DFT results

According to MACE-MPA-0 (machine-learned potential), PrIrPt [Imma] (-3% uniaxial strain along [100]) has an average volume per atom of 19 Å³/atom. At the r2SCAN meta-GGA level, triclinic MgInGaTe2S2 [P1] (remark: without LO-TO splitting) shows a maximum zone-center phonon frequency (no LO-TO splitting) of 338 cm^-1. At the PET-MAD-S 1.6 (machine-learned potential) level, cubic MoSi [Pm-3m] (remark: without LO-TO splitting) shows a maximum zone-center phonon frequency (no LO-TO splitting) of 304 cm^-1. According to DFT (PBEsol), cubic V7Ge [Pm-3] has a ν (Hill average) of 0.304, a vL (polycrystal) of 6.800 km/s, a polycrystalline transverse sound velocity of 3.606 km/s and a Debye temperature ΘD from the average sound velocity of 509.8 K. According to rVV10, tetragonal SrAl2Te4 [I422] ((001) in-plane biaxial strain of -2.25%, no out-of-plane cell relaxation) has a strain energy per atom of 6.901 meV per atom and an average of the two in-plane principal stresses (tension taken as positive) of -1.523 GPa. At the rev-vdW-DF2 level, orthorhombic BaPtInSn2 [Imm2] ((001) in-plane biaxial strain of +1.6%, no out-of-plane cell relaxation) shows a N(E) within ~0.2 eV of EF of 0.447 states/eV per atom, a strain energy per atom of 5.432 meV per atom and an average of the two in-plane principal stresses (tension taken as positive) of 1.784 GPa. According to r2SCAN+rVV10, tetragonal Pd2Cu2InSn [I4mm] (+1.6% biaxial strain parallel to (110)) has an average volume per atom of 17 Å³/atom. According to HSE06 hybrid DFT, monoclinic LiC2O2 [C2/m] (+2% biaxial strain parallel to (010)) has a calculated minimum direct band gap of 4.132 eV, a strain energy per atom of 2.686 meV per atom and an average of the two in-plane principal stresses (tension taken as positive) of 1.850 GPa. Experiment gives GaAl2N3 (alloy, P63mc) a band gap of 4.87 eV (film, optical transmittance and reflectance). According to HSE03, GaAl2N3 [P63mc] has a calculated band gap of 4.3 eV. According to r2SCAN meta-GGA, orthorhombic MnPt2 [Immm] (remark: not the ground state) has an average volume per atom of 15 Å³/atom. According to r2SCAN meta-GGA, orthorhombic Sn2Se3S [Fmm2] (using the Pb2Se3S cell parameters) has a wavenumber of the lowest-lying optical phonon at the Brillouin zone centre (negative if imaginary) of -91.65 cm^-1. At the r2SCAN+rVV10 level, rhombohedral Ta2CoAl3 [R-3m] (+1% uniaxial deformation along [11-20]) shows an average volume per atom of 15 Å³/atom.